DFT results

RPBE gives CoSb3 (Im-3, no. 204) a stiffness matrix element C33 of 170 GPa, a stiffness matrix element C44 of 47.7 GPa and a stiffness matrix element C66 of 47.7 GPa.

r²SCAN+rVV10 predicts that theta-CuAl2 has a stiffness matrix element C33 of 210 GPa, a stiffness matrix element C44 of 29.7 GPa and a stiffness matrix element C66 of 48.8 GPa.

r²SCANh gives C (Fd-3m, no. 227) a stiffness matrix element C33 of 1137 GPa, a stiffness matrix element C44 of 603 GPa and a stiffness matrix element C66 of 603 GPa. When it is measured, the C44 is 576 GPa (diamond, single crystal, 298 K, adiabatic).

BEEF-vdW predicts that Pb5Ge3O11 (P3, no. 143) has a stiffness matrix element C33 of 65.6 GPa, a stiffness matrix element C44 of 16.8 GPa and a stiffness matrix element C66 of 18.7 GPa. In experiments on it, the C33 is 94.2 GPa (298 K, ultrasonic), the C44 is 22.4 GPa (298 K, ultrasonic pulse superposition) and the C66 is 21.3 GPa (298 K, ultrasonic pulse superposition).

revPBE+D3 gives wulfenite (PbMoO4) (I41/a) (remark: D3 may have made this false) a stiffness matrix element C33 of 64.9 GPa, a stiffness matrix element C44 of 25.5 GPa and a stiffness matrix element C66 of 24.9 GPa. Experiment gives it a C33 of 91.7 GPa (experiment of Coquin 1971), a C44 of 26.7 GPa (single crystal) and a C66 of 35.4 GPa (experiment of Gabrielyan 1975).

revPBE gives hcp Cd (P63/mmc) a stiffness matrix element C33 of 33.3 GPa, a stiffness matrix element C44 of 8.5 GPa and a stiffness matrix element C66 of 12.0 GPa. Experimentally, Cd (P63/mmc) has a C33 of 50.9 GPa (hexagonal, single crystal, 298 K), a C44 of 18.5 GPa (hexagonal, single crystal, 293 K, ultrasonic) and a C66 of 37.74 GPa (single crystal, 300 K).

rev-vdW-DF2 predicts that A15 Nb3Sn (Pm-3n) has a stiffness matrix element C33 of 228 GPa, a stiffness matrix element C44 of 27.5 GPa and a stiffness matrix element C66 of 27.5 GPa. When it is measured, the C44 is 39.6 GPa (300 K).

DFT (LDA) predicts that Fe2As (P4/nmm, no. 129) has a stiffness matrix element C33 of 390 GPa, a stiffness matrix element C44 of 29.8 GPa and a stiffness matrix element C66 of 88.0 GPa.

r²SCAN0 gives hauerite (MnS2) (Pa-3) a stiffness matrix element C33 of 125 GPa, a stiffness matrix element C44 of 37.5 GPa and a stiffness matrix element C66 of 37.5 GPa.

vdW-DF3-opt2 predicts that cubic Y2O3 has a stiffness matrix element C33 of 216 GPa, a stiffness matrix element C44 of 75.4 GPa and a stiffness matrix element C66 of 75.4 GPa. In experiments on it, the C44 is 74.6 GPa (cubic).

vdW-DF-cx gives rock-salt TaC (Fm-3m, no. 225) a stiffness matrix element C33 of 776 GPa, a stiffness matrix element C44 of 179 GPa and a stiffness matrix element C66 of 179 GPa. In the lab, TaC (Fm-3m) shows a C44 of 153 GPa (B1, single crystal, ultrasonics).

DFT-HSE06 gives AlB2-type MgB2 (P6/mmm, no. 191) a stiffness matrix element C33 of 284 GPa, a stiffness matrix element C44 of 76.9 GPa and a stiffness matrix element C66 of 190 GPa.

DFT-HSE06 gives hexagonal TiB2 a stiffness matrix element C33 of 494 GPa, a stiffness matrix element C44 of 279 GPa and a stiffness matrix element C66 of 318 GPa. Experiment gives it a C33 of 440 GPa (hexagonal, single crystal, 298 K), a C44 of 260 GPa (single crystal, dynamic resonance) and a C66 of 302.7 GPa (resonant ultrasound spectroscopy).

DFT-r2SCAN predicts that CsCl-type LaAg (Pm-3m, no. 221) has a stiffness matrix element C33 of 72.8 GPa, a stiffness matrix element C44 of 22.2 GPa and a stiffness matrix element C66 of 22.2 GPa. Experiment gives it a C44 of 20.9 GPa (270 K, elastic constant measurement).

revTPSS predicts that orthorhombic CoP has a stiffness matrix element C33 of 363 GPa, a stiffness matrix element C44 of 126 GPa and a stiffness matrix element C66 of 140 GPa.

r²SCAN0 gives cubic perovskite TlMnCl3 (Pm-3m, no. 221) a stiffness matrix element C33 of 69.2 GPa, a stiffness matrix element C44 of 17.7 GPa and a stiffness matrix element C66 of 17.7 GPa.